First-principles data

HSE06@PBE predicts that SiCO₄ in #3 (biaxially strained by +3% in the (001) plane) has a calculated electronic band gap of 8.30 eV.
r²SCAN+rVV10 predicts that SnGe₃ in #115 has an atomic volume of 25.5 Å³/atom.
DFT (PBEsol) gives Al₂PAs in #160 a low-frequency dielectric constant of 11.0.
GW (G0W0@PBE) gives germanium(II) sulfide in #160 (biaxially strained by -1.5% in the (0001) plane) (remark: doubtful: the gap is so narrow that the bands may be crossed or inverted) a calculated direct band gap of 0.274 eV. In experiments on unstrained GeS (Pnma), the smallest direct gap is 1.7 eV (single crystal, 20 K, photoreflectance).
DFT (PBEsol) predicts that barium metatitanate in #38 (biaxially strained by +1.5% in the (010) plane) has a lowest zone-centre optic mode frequency (negative when imaginary) of -169.8 cm^-1, a mean high-frequency relative permittivity of 5.993 and an orientationally averaged refractive index in the long-wavelength limit of 2.448. Experiment gives unstrained BaTiO3 (P4mm) an electronic permittivity of 5.76 (approximate, square of visible refractive index 2.4). Experiment gives unstrained BaTiO3 (orthorhombic, Amm2) a refractive index of 2.395 (at 589 nm, least principal value).
vdW-DF-cx predicts that CsCl-type TiRu (remark: doubtful) has a mean magnitude of the group velocity on the Fermi surface of 6.597 10⁵ m/s.
DFT (PBEsol) gives Li₂InScO₄ in #164 a lowest zone-centre optic mode frequency (negative when imaginary) of -123.7 cm^-1 and a mean high-frequency relative permittivity of 3.736.
MACE-MPA-0 (machine-learned potential) gives C14 TaMn₂ (biaxially strained by -1% in the (10-10) plane) a ΔE vs. the undeformed cell of 2.206 meV/atom and an average in-plane stress (σxx + σyy)/2 (tensile > 0) of -2.756 GPa.
LAK predicts that In₅N₂As₃ in #5 (biaxially strained by -1.5% in the (001) plane) has a ΔE vs. the undeformed cell of 4.642 meV/atom and an average in-plane stress (σxx + σyy)/2 (tensile > 0) of -1.928 GPa.
r²SCAN+D3(BJ) gives Cd2ZnSTe2 in P3m1 a K0 of 48 GPa.
B3PW91 gives rocksalt potassium bromide a calculated electronic band gap of 6.19 eV. Experimentally, it has a band gap of 7.4 eV.
PBE0 gives orthorhombic perovskite rubidium niobate (+2.4% uniaxial strain parallel to [001]) a calculated direct band gap of 5.386 eV.
PBE+SOC gives ScAuGe in #186 (under 15 GPa pressure) a calculated electronic band gap of 0.00 eV.
DFT (PBE) predicts that SiGe in Cm (-1.6% biaxial strain in the (010) plane) has a ΔE vs. the undeformed cell of 6.323 meV/atom and an average in-plane stress (σxx + σyy)/2 (tensile > 0) of -2.895 GPa.
EAM (force field) gives palladium in #139 (remark: doubtful: it relaxed to a cell whose proportions differ from the given one's by over 8%) an atomic volume of 14.7 Å³/atom. When Pd (Fm-3m) is measured, the volume is 14.71 Å³/atom (diffraction).
SevenNet-l3i5 (machine-learned potential) gives TeGeO₄ in #65 a K0 of 179 GPa.
DFT (PBEsol) gives Pb₂BiTaO₆ in #38 (biaxially strained by -2.25% in the (001) plane) a calculated direct band gap of 1.670 eV.
r2SCAN meta-GGA predicts that Cu₂AlGaO₄ in #164 has a K0 of 182 GPa.
DFT (PBE) predicts that WTiSi₂ in #166 has a density of states N(E) averaged over approximately EF ± 0.2 eV of 0.558 states/eV per atom and a mean magnitude of the group velocity on the Fermi surface of 4.018 10⁵ m/s.
optB88-vdW gives PbSiC₂ in #160 a heat of formation of 0.82 eV per atom.
PBE+D3(BJ) gives elemental selenium in #152 a lowest zone-centre optic mode frequency (negative when imaginary) of 125.9 cm^-1.
MEAM (force field) predicts that Fe₅Co₂MnNi₂ in #123 (-3% uniaxial strain parallel to [100]) has an atomic volume of 11.6 Å³/atom.
DFT (PBE) gives Ge3Si3N8 in P-6 (remark: doubtful) a harmonic average of the effective mass of holes over crystal directions of 8.889 m_0.
DFT (PBEsol) predicts that ScCdInO₄ in #160 (biaxially strained by -2% in the (11-20) plane) has a ΔE vs. the undeformed cell of 5.743 meV/atom and an average in-plane stress (σxx + σyy)/2 (tensile > 0) of -3.172 GPa.
DFT (PBE) gives InGa₂AlAs₄ in #160 (-3% uniaxial strain parallel to [0001]) a mean transverse normal strain of 0.657 %.
PET-OMat-S (machine-learned potential) predicts that HfTiN2 in P4/mmm (-0.8% uniaxial strain along [110]) has a lowest zone-centre optic mode frequency (negative when imaginary) of 192.5 cm^-1.
DFT-LDA gives ScGe2SbSe5 in P3m1 (remark: doubtful) an electron effective mass m* of 0.55 m_0.
DFT-LDA gives KSrFe₄As₄ in #12 (+1% uniaxial strain parallel to [001]) a calculated electronic band gap of 0.00 eV.
DFT (PBE) gives Sr₃Ni₆P₂As₄ in #71 a magnetic moment of 0.00 μ_B/atom.
DFT (PBE) predicts that aluminium antimonide has an atomic volume of 30.1 Å³/atom. Experiment gives AlSb (F-43m) a volume of 28.86 Å³/atom (diffraction).
PET-OMAD-S (machine-learned potential) predicts that AgCd2CCl in Pmm2 (Pmm2 order) has an atomic volume of 17.7 Å³/atom.
DFT (PBEsol) gives InGaSTe in #31 (+3% uniaxial strain parallel to [100]) an electron effective mass m* of 0.23 m_0.